First-principles data

Zr8Fe3Ni [P422] was studied in r2SCAN meta-GGA, where its volume equals 18.6 Å³ per atom.
Within HSE06 hybrid DFT, SrMgScPt2 [I-4m2, No. 119] (in the SrMgTiPt2 lattice) (remark: without LO-TO splitting) is found to have a highest phonon wavenumber at q = 0 (without LO–TO splitting) of 322 cm^-1.
half-Heusler CuMgBi [F-43m, No. 216] was studied in DFT (PBEsol), where its volume equals 21.2 Å³ per atom.
Within DFT (PBEsol), LaAu4Sn [P6/mmm, No. 191] is found to have a min. optical phonon freq. at Γ (imag. as negative) of 25.38 cm^-1.
KMgCuS2 [P2/c] (at 4.5 GPa) was studied in DFT (PBEsol), where its theoretical lowest direct bandgap equals 1.842 eV.
Zn5S3SeTe [R3m] (+3% biaxial strain in the (10-10) plane) was studied in r2SCAN meta-GGA, where its volume equals 22.7 Å³ per atom.
WMoS3Te [P3m1, No. 156] (in the WVS3Te lattice) was studied in rVV10, where its theoretical VBM–CBM gap equals 0.00 eV.
Within DFT (PBEsol), In4GaN2Sb3 [R3m, No. 160] (remark: without LO-TO splitting) is found to have a highest phonon wavenumber at q = 0 (without LO–TO splitting) of 510 cm^-1.
Within DFT (PBEsol), ScIr2In [P4/mmm, No. 123] is found to have a formation energy of -0.63 eV atom⁻¹.
Within PET-MAD-S 1.6 (machine-learned potential), Sn3Si2C3 [Fmm2] is found to have a volume of 17.8 Å³ per atom.
Within DFT (PBEsol), LiAgIn2SeS3 [P1] is found to have a me* of 0.16 mₑ.
Within r2SCAN meta-GGA, ScInAl2N4 [P-4m2, No. 115] (7.5 GPa) is found to have a theoretical VBM–CBM gap of 2.56 eV.
Within r²SCAN+SOC, Rb2BiSbO4 [C2, No. 5] (uniaxial strain ε = +1.5% along [100]) is found to have a strain-induced change in total energy of 0.484 meV atom⁻¹ and a uniaxial normal stress (compression negative) of 0.489 GPa.
Within optB88-vdW, CuCl3 [C2/m, No. 12] is found to have a highest spin moment of any atom of 0.663 Bohr magnetons.
Within HSE06+BSE, 8H-SiC (uniaxial strain ε = +3% along [0001]) is found to have a n(589 nm) with excitonic effects of 2.747. Experimentally, unstrained SiC (4H, P63mc) has a refractive index of 2.6 (300 K, approximate, below the gap and above infrared absorption bands).
ZnRhF6 [R-3, No. 148] ((0001) biaxial strain, ε = +2.4%) was studied in DFT (PBEsol), where its volume equals 12.7 Å³ per atom.
Within r²SCAN+D3(BJ), AlS [C2/m, No. 12] is found to have a length of lattice vector a of 6.180 Å, a length of lattice vector b of 3.569 Å, a lattice constant c of 7.924 Å, a mass density of 2.244 g/cm3, a ⟨dNN⟩ of 2.309 Å and an average distance between S and its 3 nearest neighbours of 2.309 Å.
Li2ReBr2Cl4 [P-1, No. 2] was studied in r²SCAN+rVV10 (remark: not the ground state), where its theoretical VBM–CBM gap equals 1.58 eV.
Within SevenNet-l3i5 (machine-learned potential), CaPd2AgZn2 [P-3m1, No. 164] is found to have a min. optical phonon freq. at Γ (imag. as negative) of 66.71 cm^-1.
CsRbS [P4_2/mmc, No. 131] was studied in PET-OMAD-S (machine-learned potential) (remark: without LO-TO splitting), where its highest phonon wavenumber at q = 0 (without LO–TO splitting) equals 166 cm^-1.
ZnO [P3m1, No. 156] was studied in optB86b-vdW, where its theoretical lowest direct bandgap equals 0.697 eV. Experiment gives ZnO (P63mc) a band gap of 3.37 eV (300 K).
Within PET-OMat-S (machine-learned potential), In2AlAs2Sb [Imm2, No. 44] (remark: without LO-TO splitting) is found to have a highest phonon wavenumber at q = 0 (without LO–TO splitting) of 316 cm^-1.
Within PET-MAD-S 1.6 (machine-learned potential), AlBN2 [P-4m2, No. 115] ((110) biaxial strain, ε = -0.75%) is found to have a volume of 8.0 Å³ per atom.
Ga4AsP2Sb [I-4, No. 82] was studied in DFT (PBEsol), where its hole effective mass (harmonic mean over directions) equals 0.143 mₑ, its modulus of rigidity (Hill average) equals 43.96 GPa, its E_Hill equals 109.3 GPa, its highest zone-center phonon frequency of the computed cell equals 356.6 cm^-1, its E_mix (ref. Ga4P3Sb and Ga4As3Sb, both I-42m) equals -3.031 meV atom⁻¹ and its Hill-averaged Poisson ratio equals 0.243.
Ir2Cu2Ni [C2/m, No. 12] was studied in r2SCAN meta-GGA, where its volume equals 12.7 Å³ per atom.
Within DFT (PBEsol), Al2GeSe [I-42d] (+1% biaxial strain in the (001) plane) is found to have a min. optical phonon freq. at Γ (imag. as negative) of 80.57 cm^-1.
Within PET-OMat-S (machine-learned potential), MgHgSeTe [P3m1, No. 156] is found to have a bulk modulus B of 38 GPa.
LaGe2Al2 [I4/mmm, No. 139] was studied in PET-MAD-S 1.6 (machine-learned potential), where its volume equals 20.5 Å³ per atom. In experiments on LaGe2Al2 (P-3m1), the volume is 22.43 Å³/atom (diffraction).
Sr2Ca2IBr7 [Cm, No. 8] was studied in r²SCAN+D3(BJ), where its volume equals 36.1 Å³ per atom.
Within HSE06 hybrid DFT, GaAlBAs3 [Imm2, No. 44] (remark: without LO-TO splitting) is found to have a highest phonon wavenumber at q = 0 (without LO–TO splitting) of 603 cm^-1.
Within r²SCAN+D3(BJ), FrKBr2 [R-3m, No. 166] is found to have a me* of 0.36 mₑ.
Within r2SCAN meta-GGA, Cd5S2Se2Te [R3m, No. 160] is found to have a min. optical phonon freq. at Γ (imag. as negative) of 22.26 cm^-1, a directionally averaged lattice thermal conductivity κL at room temperature of 4.017 W/m-K, an in-plane (⊥ c) lattice thermal conductivity at room temperature of 4.428 W/m-K and a mean phonon thermal conductivity κph at room temperature, excluding phonon-isotope scattering of 4.082 W/m-K.